Calculated properties

formula	symmetry	system	functional	remark	result	experiment
Hf2TiS6	C2/m	-	rSCAN	-	average electron effective mass 0.74 mₑ	-
(11-20) NiAs-type SnCu surface	P63/mmc	6.2 Å film	DFT (PBE)	doubtful: it includes the strain energy of another functional's geometry	surface energy γ 0.8 J m-2	-
MoWSe4	C2/m	2D slab, 2 layers	MACE-MPA-0+D3(BJ) (machine-learned potential)	-	cleaving energy 0.5 J m-2	-
(001) α-iron surface	-	8.5 Å film	DFT (PBEsol)	-	workfunction 4.0 eV	work function 4.67 eV ((001) face)
Cd2AsCl	P3m1	-	PET-MAD-S 1.6 (machine-learned potential)	-	c44 6.80 GPa; ν_VRH 0.352; longitudinal sound speed in the polycrystalline material 3.092 km/s; polycrystalline transverse sound velocity 1.476 km/s; ΘD (elastic) 160.2 K	-
pentlandite-type FeCo8S8	-	-	PET-OMat-S (machine-learned potential)	-	volume 14 Å^3/atom	-
GaS	P-6m2	sheet, 4 layers	r²SCAN+D3(BJ)	-	ionisation energy 5.9 eV	GaS (P63/mmc): ionisation energy 6.5 eV (ultraviolet photoemission in ultrahigh vacuum)
BiAlO3	R3m	-	MACE-MPA-0 (machine-learned potential)	-	volume 12 Å^3/atom	-
Hf3Co2Si3	Cmcm	-	r²SCAN+rVV10	-	computed band gap Eg 0.0 eV	-
cinnabar-phase cadmium telluride	-	antimony incorporated on the tellurium sublattice (SbTe), 1 in 12	rev-vdW-DF2	doubtful: it includes the strain energy of another functional's geometry	substitutional energy 1.3 eV	-
potassium tetrachloroaurate	I4/mcm	-	DFT (LDA)	-	B0 22 GPa	-
NbMoS4	Pmn21	-	DFT (r2SCAN)	-	density ρ 4.699 g/cm^3; average nearest-neighbor distance 2.393 Å; lattice parameter along the a axis 3.286 Å; b 11.13 Å; lattice constant c 6.126 Å; mean bond length at the Mo site for 6-fold coordination 2.406 Å	-
(111) cubic cadmium fluoride surface	-	12.7 Å film	PBEsol+D3(BJ)	-	ionisation energy 8.3 eV	CdF2 (Fm-3m): ionisation energy 11.7 eV (photoemission threshold, Ar-sputtered and annealed surface, UPS)
CuPt-ordered InGaSb2	R3m	(11-20) surface, 4.5 Å film	DFT (PBE)	doubtful: it includes the strain energy of another functional's geometry	surface energy γ 0.3 J m-2	-
InGaAl2O6	Cm	lead incorporated on the indium sublattice (PbIn), 1 in 4	DFT (PBEsol)	-	lattice parameter along the a axis 12.36 Å; b 3.082 Å; lattice constant c 5.941 Å; average bond length at the dopant site (6 nearest neighbors) 2.284 Å; ΔV_atom/V_atom 1.522 %	-
Pd2InAs	Pmn21	(100) surface, 3.5 Å film	DFT (r2SCAN)	-	computed band gap Eg 0.0 eV	-